Al4Ir2MoRu2 (P3m1) was studied in SCAN, where its volume equals 16.4 Å³ per atom.
MgSe2Zn (P3m1) (uniaxial strain ∥ [0001]: +1.5%) was studied in DFT (PBEsol), where its lattice constant a equals 4.068 Å, its lattice constant c equals 6.812 Å, its density equals 4.211 g/cm³, its mean distance to the nearest neighbour equals 2.481 Å, its shortest distance from Zn to its first shell of neighbours equals 2.454 Å and its longest distance from Zn to its first shell of neighbours equals 2.484 Å.
Within LAK, In3Pd (Pm-3m) (remark: doubtful) is found to have a density of states within about 0.2 eV of the Fermi level of 0.351 states/eV per atom and a mean Fermi velocity of 11.05 10⁵ m/s.
HfSSe (P3m1) was studied in PET-MAD-S 1.6+D3(BJ) (machine-learned potential), where its elastic constant C44 equals 9.63 GPa.
Within SCAN, AsNaTe2 (P4/mbm) (at 4.5 GPa) is found to have a density of states within about 0.2 eV of the Fermi level of 0.510 states/eV per atom.
Within DFT (PBE), rutile-type O2Si (under +1.2% shear between [001] and [100]) is found to have an energy relative to the unstrained cell of 0.835 meV/atom and a shear stress of 2.747 GPa.
Within DFT-LDA, AlN4Sc3 (R-3m) (uniaxial strain ∥ [11-20]: -0.5%) is found to have an energy relative to the unstrained cell of 0.317 meV/atom and a uniaxial stress, positive in tension of -2.015 GPa.
cubic CrN was studied in MACE-MPA-0 (machine-learned potential) (remark: not the ground state), where its bulk modulus equals 145 GPa. In experiments on it, the bulk modulus is 257 GPa (powder, 300 K, synchrotron X-ray diffraction in a large-volume press).
Within PBE+D3(BJ), Se5TaTe3W3 (Pm) (remark: doubtful) is found to have a density of states within about 0.4 eV of the Fermi level of 0.293 states/eV per atom.
Se3Te (P4/mmm) (uniaxial strain ∥ [001]: -0.8%) was studied in r2SCAN+D3(BJ), where its mean Fermi velocity equals 13.03 10⁵ m/s, its energy relative to the unstrained cell equals 0.951 meV/atom and its uniaxial stress, positive in tension equals -1.149 GPa.
Within optB88-vdW, TaTiCN (P3m1) (on the lattice of TaMoCN) is found to have a density of states at the Fermi level of 0.676 states/eV per atom.
Within PET-OMat-S (machine-learned potential), O2PbSeZr (P4/mmm) (at 2.5 GPa) is found to have a volume of 18.8 Å³ per atom.
Fe4SeTe3 (P4mm) ([100] axis strained by -4.5%, remaining dimensions unchanged) was studied in DFT-LDA, where its calculated band gap equals 0.00 eV.
Hf2N4Si (I-42d) was studied in DFT (PBEsol), where its density equals 8.652 g/cm³, its mean distance to the nearest neighbour equals 1.837 Å, its lattice constant a equals 7.195 Å, its lattice constant c equals 6.542 Å and its mean distance from the Hf site to its 4 nearest neighbours equals 2.106 Å.
C2FeGd2Rh5 (P4/mbm) was studied in PBE+U, where its volume equals 14.3 Å³ per atom.
SiGe (I-4m2) (-2.4% biaxial strain in the (001) plane, other dimensions held) was studied in GFN1-xTB (tight binding), where its energy relative to the unstrained cell equals 16.04 meV/atom and its mean in-plane stress, positive in tension equals -4.927 GPa.
Within PW91, As6B3Ga2Sc (P3m1) (remark: doubtful) is found to have a density of states within about 0.4 eV of the Fermi level of 0.177 states/eV per atom.
Within DFT (PBE), BaHfO2S (P4mm) (remark: doubtful) is found to have a hole mass (harmonic mean over directions) of 1.034 m_e.
Within SevenNet-l3i5 (machine-learned potential), CSiSnV (P3m1) (remark: without LO-TO splitting) is found to have a highest zone-center phonon frequency of 900 cm⁻¹.
C4NbSi3 (Cmmm) was studied in DFT-LDA, where its density of states within about 0.2 eV of the Fermi level equals 0.220 states/eV per atom.
Pt2AgIn (P4/mmm) was studied in MACE-MPA-0 (machine-learned potential), where its shear modulus (Hill average) equals 49.53 GPa, its Young's modulus (Hill average) equals 133.6 GPa, its elastic constant C11 equals 205.4 GPa, its elastic constant C12 equals 116.4 GPa, its elastic constant C13 equals 125.6 GPa and its elastic constant C33 equals 176.7 GPa.
Al2Ga5LaO12 (R3) was studied in MACE-MPA-0 (machine-learned potential), where its elastic constant C44 equals 58.42 GPa, its Poisson's ratio (Hill average) equals 0.324, its longitudinal speed of sound in a polycrystal equals 6.942 km/s, its transverse speed of sound in a polycrystal equals 3.542 km/s and its elastic Debye temperature equals 540.9 K.
cubic AlP ((111) plane strained biaxially by -0.8%) was studied in GLLB-SC, where its hole mass (harmonic mean over directions) equals 0.393 m_e.
Within rev-vdW-DF2, MoNbS2Se2 (P-6m2) is found to have a density of states within about 0.2 eV of the Fermi level of 0.565 states/eV per atom.
Within DFT (PBEsol), YLuSi2O7 (C2) (at 4.5 GPa) is found to have a lowest optical phonon at the zone centre (negative if imaginary) of 97.84 cm⁻¹, a mean electronic relative permittivity of 3.321 and a long-wavelength refractive index (mean over directions) of 1.822.
Within DFT (PBEsol), Mo3W (Cmmm) (uniaxial strain ∥ [010]: -4.5%) is found to have a lattice constant a of 3.184 Å, a lattice constant b of 4.237 Å, a lattice constant c of 9.027 Å, a density of 12.86 g/cm³, a mean distance to the nearest neighbour of 2.650 Å and a shortest distance from W to its first shell of neighbours of 2.650 Å.
Within PET-MAD-S 1.6+D3(BJ) (machine-learned potential), In3SSeTe (Cm) is found to have a volume of 30.7 Å³ per atom.
Within MACE-MPA-0 (machine-learned potential), 1T-PtTe2 ((10-10) biaxial strain, ε_∥ = -1.5%, ε_⊥ = 0) (remark: without LO-TO splitting) is found to have a highest zone-center phonon frequency of 162 cm⁻¹.
Ge3N8PbSi2 (C2) was studied in DFT (PBEsol), where its calculated smallest direct gap equals 1.437 eV.
Ti4Cr2Ag3O13 (C2/m) was studied in r2SCAN meta-GGA, where its largest spin moment on one atom equals 2.620 μB.
HgCd5Te6 (Cm) was studied in r2SCAN meta-GGA, where its density equals 5.990 g/cm³, its mean distance to the nearest neighbour equals 2.840 Å, its lattice constant a equals 8.036 Å, its lattice constant b equals 13.92 Å, its lattice constant c equals 8.037 Å and its β of the conventional cell equals 109.5 °.
WZr3Si2Ge2 (Pm) was studied in DFT (PBEsol), where its formation energy equals -0.61 eV per atom.